DFT results

[PET-OMAD-S (machine-learned potential)] MoNiAl₂ in Fm3̄m: volume per atom = 13.3 Å³/atom
[PET-OMAD-S (machine-learned potential)] HgZn2Se2Te in P3m1: volume per atom = 26.3 Å³/atom
[LDA] silicon-II: volume per atom = 14.9 Å³/atom; vs experimental value: Si (Fd-3m): volume 20.02 Å³/atom (298 K, diffraction)
[GGA-PBEsol] rock-salt barium sulfide in Fm3̄m: volume per atom = 31.9 Å³/atom; vs experimental value: volume 32.58 Å³/atom (diffraction)
[PET-OMat-S+D3(BJ) (machine-learned potential)] LiBGeSe₄ in I4̄: volume per atom = 21.9 Å³/atom
[GGA-PBEsol] half-Heusler ScNiSb in F-43m: volume per atom = 18.3 Å³/atom
[RPBE] Hf2Li in I4/mmm: volume per atom = 21.5 Å³/atom
[GGA-PBE] RuO₂ (ruthenium dioxide) in P4₂/mnm, 6 GPa: volume per atom = 10.4 Å³/atom; vs experimental value: RuO2 (P42/mnm) at ambient pressure: volume 10.46 Å³/atom (diffraction)
[PET-OMAD-S (machine-learned potential)] ordered AlAs₀.₅P₀.₅ in R3̄m: volume per atom = 17.0 Å³/atom
[PET-MAD-S 1.6 (machine-learned potential)] zinc-blende BP in F-43m, at 5 GPa: volume per atom = 11.4 Å³/atom; vs experimental value: BP (F-43m) at ambient pressure: volume 11.77 Å³/atom (diffraction)
[revTPSS] zinc-blende boron nitride: volume per atom = 5.9 Å³/atom; vs experimental value: volume 5.91 Å³/atom (diffraction)
[GGA-PBEsol] AlB3N4 in P-4m2, -0.75% biaxial strain in the (100) plane: volume per atom = 6.8 Å³/atom